DFT results

Compound, Symmetry, System, Functional, Remark, Result, measured
ZB InP, -, -, SCAN, -, electron effective mass m* 0.07 m_0, electron mass 0.077 m_e (at Γ)
AlBP2, P-4m2, -, GW (G0W0@PBE), -, computed lowest direct bandgap 1.483 eV, -
B2 AlIr, -, "(001)-plane biaxial strain: -1.5%, cell clamped out of plane", r2SCAN, -, lowest optical-branch frequency at the BZ center (negative for an imaginary mode) 314.5 1/cm; phonon resistivity ρ_ph perpendicular to c at T = 300 K 3.186 μΩ-cm; c-axis electron-phonon resistivity at 300 K 3.251 μΩ-cm; electronic mean free path at T = 300 K 129.3 nm, -
fcc Pd, -, -, GFN1-xTB (tight binding), -, atomic volume 15.8 Å3/atom, volume 14.71 Å³/atom (diffraction)
β-cristobalite SiO2, I-42d, -, PET-MAD-S 1.6 (machine-learned potential), -, atomic volume 15.0 Å3/atom, SiO2 (P3221): volume 12.55 Å³/atom (diffraction)
VTa, Pm-3m, -, PBEsol, -, e-ph coupling constant 1.155; electronic mean free path at T = 300 K 2.330 nm, "Ta0.5V0.5 (alloy, Im-3m): electron–phonon coupling constant 0.558 (by McMillan's formula, McMillan formula)"
CdS, P6_3/mmc, -, PBEsol, -, crystal density 5.969 g cm⁻³; mean nearest-neighbour distance 2.719 Å; a-axis lattice constant 3.815 Å; lattice parameter c 6.377 Å; minimum nearest-neighbour distance for Cd 2.719 Å, CdS (P63mc): density 4.82 g/cm³ (300 K)
SrZn2As2, P-3m1, -, PBEsol, -, c33 108.4 GPa; c44 19.19 GPa; polycrystalline Poisson's ratio ν (Hill average) 0.285; longitudinal sound velocity v_l (polycrystalline) 4.275 km/s; transverse sound velocity v_t of the polycrystalline aggregate 2.344 km/s; elastic Debye temperature θ_D 278.2 K, -
Na, Im-3m, -, AM05, -, D(E) averaged from about 0.2 eV below to about 0.2 eV above E_F 0.474 states/eV per atom; average electron speed at the Fermi level 10.38 10⁵ m/s; Voigt–Reuss–Hill shear modulus 2.75 GPa; Young's modulus E in the Hill approximation 7.35 GPa; c11 8.41 GPa; c12 7.00 GPa, "shear modulus 2.53 GPa, Young's modulus 6.8 GPa (bcc), C11 7.3 GPa (300 K), C12 6.1 GPa (bcc, single crystal, 298 K)"
alpha-Sn, -, -1% axial strain in the [111] direction, PET-OMat-S (machine-learned potential), -, strain energy E_s 0.679 meV/atom; tension-positive uniaxial stress -0.600 GPa, -
soda niter (NaNO3), -, -, B3LYP, -, computed E_g 5.28 eV, -
CuAu-ordered GaP0.5As0.5, P-4m2, -, HSE06, -, computed E_g 1.89 eV, "GaP0.5As0.5 (alloy, F-43m): band gap 2.0 eV (300 K)"
CoCuAg2, Fm-3m, -, PBEsol, -, "crystal density 10.11 g cm⁻³; mean nearest-neighbour distance 2.623 Å; a-axis lattice constant 6.058 Å; ⟨d_NN⟩ (Ag site, 8-fold coordination) 2.623 Å", -
KO3Cl phase II, -, -, PBE0, -, computed E_g 7.59 eV, KO3Cl (P21/m): band gap 8.0 eV (reflection and photoemission yield spectra)
Cu3Au-type SnPt3, -, at 4 gigapascals, PBEsol, doubtful, e-ph coupling constant 0.247, -
B2 AuMg, Pm-3m, -, PET-OMat-S (machine-learned potential), -, atomic volume 18.0 Å3/atom, volume 17.48 Å³/atom (diffraction)